First-principles data

| crystal | symmetry | case | functional | remark | result | lab value |
|---|---|---|---|---|---|---|
| InGaAl2P4 | Cm, No. 8 | - | LDA | - | volume 21 Å^3/atom | - |
| Gd2Ni4Si5 | Cmcm, No. 63 | - | PBE+U | - | E_f -0.6 eV/atom | - |
| MgMn6Sn6 | P6/mmm | - | PBEsol | - | calculated density 8.086 g cm⁻³; avg. NN distance r_NN 2.707 angstrom; a-axis lattice constant 5.363 angstrom; unit cell dimension c 8.792 angstrom; average distance from the Mg site to its 20 nearest neighbors 3.289 angstrom | a = 5.517, c = 9.032 Å (powder, X-ray diffraction) |
| Ga5AlAs6 | P3m1 | -0.8% uniaxial strain along [1-100] | HSE06@PBE | - | calculated E_g (direct) 0.970 eV | - |
| Cd2ZnS3 | Imm2, No. 44 | - | PBEsol | - | Debye temperature from elastic constants 254.9 K | - |
| Ni2AsBr | P-4m2, No. 115 | - | WC | without LO-TO splitting | highest optical phonon frequency at Γ 331 cm^-1 | - |
| W2HfCN2 | I4/mmm, No. 139 | - | MACE-MPA-0 (machine-learned potential) | without LO-TO splitting | highest optical phonon frequency at Γ 525 cm^-1 | - |
| ScNbO4 (scandium niobate) | P-4m2, No. 115 | at 4 gigapascals | PBE | - | minimum optical phonon frequency ω_min at the Γ point (imaginary modes negative) -143.3 cm^-1 | - |
| GaScO3 | C2/m, No. 12 | - | PBEsol | - | m_e* 0.43 mₑ | - |
| Ge2SSe | - | isolated sheet, biaxial in-plane strain ε = +2% | PBE | - | electron affinity (EA) 3.4 eV | - |
| BiSbTe3 | - | isolated sheet | PBE+D3 | - | calculated band gap 0.8 eV | - |
| BaSrTi2O6 (BST50) | Amm2, No. 38 | biaxial ε_∥ = +1.2%, (001) plane | PBE | - | calculated E_g (direct) 2.321 eV | BaSrTi2O6 (alloy, Pm-3m): smallest direct gap = 3.96 eV (film, optical transmittance) |